DFT results

Task: estimate the GGA-PBEsol result for RbNa2As (R-3m).
Answer: V/N 30 Å^3/atom

Task: estimate the SevenNet-l3i5 (machine-learned potential) result for Sr2Ir3Ge (R-3m).
Answer: V/N 20 Å^3/atom

Task: estimate the MACE-MPA-0+D3(BJ) (machine-learned potential) result for RbCdIrCl₆ (No. 149).
Answer: V/N 30 Å^3/atom

Task: estimate the HSE result for V₂Ir₃Al (No. 123).
Answer: V/N 13 Å^3/atom

Task: estimate the LDA result for Sc4AlN5 (Immm).
Answer: V/N 10 Å^3/atom

Q: What does r²SCAN give for TaCr₂C₂N (No. 38)?
A: The V/N is 9 Å^3/atom.

Q: What does HSE give for Cs₆Au₄BrCl (No. 139)?
A: The V/N is 41 Å^3/atom.

Task: estimate the HSE result for Y₂GeMoO₈ (No. 82).
Answer: V/N 12 Å^3/atom

Task: estimate the HISS result for NbRh3 (Pm-3m) (-2% biaxial strain in the (111) plane).
Answer: V/N 14 Å^3/atom
As measured, unstrained NbRh3 (Pm-3m) has a volume of 14.43 Å³/atom (diffraction).

Q: What does HSE give for BaZn₂Ni (No. 160)?
A: The V/N is 23 Å^3/atom.

Q: What does rVV10 give for TaWSe3Te (P3m1) (+3% biaxial strain in the (0001) plane)?
A: The V/N is 25 Å^3/atom.

Task: estimate the PET-MAD-S 1.6 (machine-learned potential) result for TiNbRu₆ (No. 123).
Answer: V/N 14 Å^3/atom

Q: What does LDA give for ScBiS₂ (No. 15)?
A: The V/N is 23 Å^3/atom.

Q: What does PBEsol+D3(BJ) give for Al₃PAs₂ (No. 119)?
A: The V/N is 22 Å^3/atom.

Q: What does SevenNet-0 (machine-learned potential) give for NiWO4 (P2/c) (remark: not the ground state)?
A: The V/N is 11 Å^3/atom.
Experimentally, it has a volume of 10.65 Å³/atom (diffraction).

Task: estimate the GGA-PBEsol result for GeSi₂C₂Sn (No. 156).
Answer: V/N 15 Å^3/atom